{"compound": "K2AgF3", "space_group": "P-3m1", "method": "DFT-PBEsol", "E_f [eV/atom]": -2.08}
{"compound": "Pd3NiSi8", "space_group": "Cmmm", "method": "DFT (LDA)", "E_f [eV/atom]": -0.32}
{"compound": "Mg4NSbCl2", "space_group": "I-4m2", "method": "SevenNet-0 (machine-learned potential)", "E_f [eV/atom]": -0.83}
{"compound": "Ni2AuSn", "space_group": "Fm-3m", "method": "optB88-vdW", "E_f [eV/atom]": -0.04}
{"compound": "YAlS3", "space_group": "R32", "method": "MACE-MPA-0+D3(BJ) (machine-learned potential)", "E_f [eV/atom]": -1.60}
{"compound": "KLiTa2O6", "space_group": "R3", "method": "SevenNet-l3i5 (machine-learned potential)", "E_f [eV/atom]": -2.64}
{"compound": "Li2TaNbSe6", "space_group": "R3", "method": "PW91", "E_f [eV/atom]": -0.77}
{"compound": "CuAlW2O8", "space_group": "P2", "method": "DFT-PBEsol", "E_f [eV/atom]": -2.15}
{"compound": "LiGaC", "space_group": "P63/mmc", "method": "MACE-MPA-0 (machine-learned potential)", "E_f [eV/atom]": 0.23}
{"compound": "cubic perovskite PbTiO3", "system": "starting from the Pm-3m structure", "method": "TPSS", "E_f [eV/atom]": -2.37, "experiment": "PbTiO3 (P4mm): formation enthalpy -1195 kJ/mol (298 K)"}
{"compound": "Li2Mn3F8", "space_group": "R-3m", "method": "rev-vdW-DF2", "E_f [eV/atom]": -2.50}
{"compound": "zinc-blende CrSb", "space_group": "F-43m", "method": "MACE-MPA-0 (machine-learned potential)", "E_f [eV/atom]": 0.58, "experiment": "CrSb (P63/mmc): formation enthalpy -6 kJ/mol (give or take 0.028, at 298 K, by direct synthesis calorimetry)"}